Computed values

When the (11-20) face of AlB2-type niobium diboride (P6/mmm) (9.3 Å thick layer) is calculated with LDA (remark: doubtful), the N(E) within ~0.2 eV of EF is 0.318 states/eV per atom.

When a neutral oxygen monovacancy (V_O) (site 3 of 3) in magnesium metagermanate (C2/m) (30-atom cell, chemical potentials of the pure elements) is calculated with PBE+D3(BJ) (remark: doubtful: it includes the strain energy of another functional's geometry), the formation enthalpy is 3.40 eV.

We ran PET-OMat-S (machine-learned potential) on the (110) face of HfSi₄Ti (F222) (8.4 Å thick layer) and found that its surface energy is 1.94 J/m^2.

We ran PBEsol on a (010) surface slab of GePt₂Si (≈12-Å-thick layer with the outermost Ge substituted by Sn, indices in the ordered crystal's lattice basis) and found that its average distance from each atom to its closest neighbor is 2.425 Å, its vertical distance between the top and bottom atoms is 11.00 Å and its dNN between a substituted site and the rest of the film is 2.694 Å.

We ran MS2 on AlGaIn₂Sb₄ (Pm) (remark: doubtful: it includes the strain energy of another functional's geometry) and found that its enthalpy of mixing ΔH_mix from the Pmn21 end members InGaSb₂ and InAlSb₂ is 0.817 meV atom⁻¹.

When the (001) face of aluminium tantalate (C2/m) (18.6 Å thick layer) is calculated with SevenNet-0 (machine-learned potential), the surface energy is 0.68 J/m^2.

When selenium at the phosphorus position (Se_P) in Ga₂NP (P3m1) (substitution level 1/9) is calculated with PBEsol (remark: doubtful), the N(E) within ~0.4 eV of EF is 0.077 states/eV per atom.

We ran PBEsol on zincblende GeSn and found that its lattice parameter a is 6.110 Å.

We ran HSE06+D3(BJ) on the (010) surface of CdZn2SSe2 (Cm) (4.1 Å film) and found that its valence band maximum below the vacuum level is 6.53 eV.

We ran PBE+D3 on phosphorus at the oxygen position (P_O) in rutile germanium oxide (P4₂/mnm) (substitution level 1/16) and found that its total spin magnetic moment of the cell is 1 μB and its maximum local spin moment is 0.943 μB.

When hcp cobalt metal (P6₃/mmc) is calculated with PBEsol (remark: doubtful), the N(E) within ~0.4 eV of EF is 0.912 states/eV per atom.

When lanthanum orthoferrite (Pm-3m) is calculated with LDA, the mean atomic volume is 10.6 Å^3/atom. Measurements on LaFeO3 (Pnma) find a volume of 12.10 Å³/atom (50 K, diffraction).

We ran LDA on the (010) surface of Ge5STe4 (Cm) (8.1 Å film) and found that its valence band maximum below the vacuum level is 4.85 eV.

We ran PBE on TiTaO4 (I-4m2) and found that its lattice parameter a is 3.933 Å, its lattice parameter c is 9.862 Å, its density is 6.374 g/cm3, its average distance from each atom to its closest neighbor is 2.008 Å and its shortest interatomic distance d_min is 2.002 Å.

When the (100) face of β-BaCu₂S₂ (5.8 Å thick layer) is calculated with rev-vdW-DF2, the conduction band minimum below the vacuum level is 3.68 eV.

We ran PBEsol on the (10-10) surface of HfZr2N3 (P-3m1) (11.1 Å film) and found that its N(E) within ~0.2 eV of EF is 0.388 states/eV per atom.

We ran PBEsol on Ba₅Nb₂O₁₅Ta₂ (P-3m1) and found that its mean atomic volume is 14.1 Å^3/atom.

We ran r²SCAN+rVV10 on Hf₂SSe₂Te (Pm) and found that its formation energy per atom is -1.48 eV per atom.

We ran PBEsol on the (010) face of AlIn₂N₄Sc (Cm) (3.4 Å thick layer) and found that its conduction band minimum below the vacuum level is 3.05 eV.

We ran r²SCAN+D3(BJ)-ATM on the (100) face of Mo₂Na₃O₆W (C2/m) (5.1 Å thick layer) and found that its computed Eg is 0.00 eV.

When tungsten at the hafnium position (W_Hf) in HfSi₄Ti₃ (Pm) (substitution level 1/4) is calculated with optB88-vdW, the N(E) within ~0.4 eV of EF is 0.423 states/eV per atom.

We ran rev-vdW-DF2 on the (010) face of Mo₂W (Fmmm) (8.9 Å thick layer) and found that its N(E) within ~0.2 eV of EF is 0.924 states/eV per atom.

We ran PET-OMat-S (machine-learned potential) on Ga4AlP5 (R3m) and found that its arithmetic mean of the Voigt and Reuss shear moduli is 49.35 GPa and its Young's modulus E in the Hill approximation is 121.8 GPa.

When GeSiZr₂ (P2₁/m) is calculated with PET-OMAD-S (machine-learned potential), the arithmetic mean of the Voigt and Reuss shear moduli is 79.60 GPa, the Young's modulus E in the Hill approximation is 198.5 GPa, the Poisson's ratio νH in the Hill approximation is 0.247, the longitudinal sound velocity vl (polycrystalline) is 5.988 km s⁻¹, the polycrystalline shear wave velocity is 3.471 km s⁻¹ and the θD^el is 439.3 K.